Calculations on YScInN₃ (No. 164) (under biaxial strain of +2% in the (0001) plane) with GGA-PBE yield a calculated smallest direct gap of 1.207 eV.
With rev-vdW-DF2, we obtain for Sn2GePb (P3m1) (-3% uniaxial strain along [0001]) (remark: doubtful) an energy relative to the unstrained cell of 6.046 meV/atom.
Calculations on GeSiCSn (Cm) with PET-OMat-S (machine-learned potential) yield a volume of 18.5 Å³ per atom.
With GGA-PBEsol, we obtain for ordered Zr₀.₅Ti₀.₅O₂ (No. 119) (under biaxial strain of -1% in the (001) plane) a calculated smallest direct gap of 2.587 eV. In experiments on unstrained Zr0.5Ti0.5O2 (alloy, Pbcn), the band gap is 3.65 eV (diffuse reflectance at room temperature).
With PET-OMAD-S (machine-learned potential), we obtain for InWO2 (R-3m) a volume of 13.5 Å³ per atom.
With optB88-vdW, we obtain for MgPd (No. 221) (lattice parameters set to MgAg values) (remark: doubtful) a mean Fermi velocity of 6.869 10⁵ m/s.
With GGA-PBEsol, we obtain for Ge2BiSbSe5 (Cm) an energy of formation of -0.24 eV per atom.
Calculations on ThGeSe (No. 139) (+2.4% strain along the [100] axis, no transverse cell relaxation) with r²SCAN (remark: doubtful) yield a density of states within about 0.2 eV of the Fermi level of 0.141 states/eV per atom.
Calculations on Co3Cu2 (P3m1) (+2% biaxial strain in the (0001) plane) with AM05 yield a density of states within about 0.2 eV of the Fermi level of 0.866 states/eV per atom, a spin polarisation near the Fermi level of -61.25 % and a largest spin moment on one atom of 1.781 μB.
Calculations on 4H-SiC (P63mc) with revPBE yield a calculated band gap of 2.22 eV. Experiment gives it a band gap of 3.26 eV (4H, 300 K).
Calculations on HgZn3Te4 (Amm2) (-3% uniaxial strain along [010], other dimensions held) with HSE06@PBE yield a calculated smallest direct gap of 1.544 eV.
Calculations on LaCrTeO6 (P-31c) with PBE+U yield a lattice constant a of 5.240 Å and a lattice constant c of 10.45 Å.
Calculations on MgScGaO₄ (No. 160) (+4.5% uniaxial deformation along [0001]) with GW (G0W0@PBE) yield a calculated band gap of 4.57 eV.
With LDA, we obtain for Co₂OSeI₂ (No. 25) (remark: doubtful: it includes the strain energy of another functional's geometry) an energy of formation of -0.50 eV per atom.
With GGA-PBE, we obtain for InGaAlSb₃ (No. 156) (-1% uniaxial deformation along [11̄00]) a volume of 32.5 Å³ per atom.
Calculations on ScGa2Al3N6 (C2/m) with PBE0 yield a calculated band gap of 5.05 eV.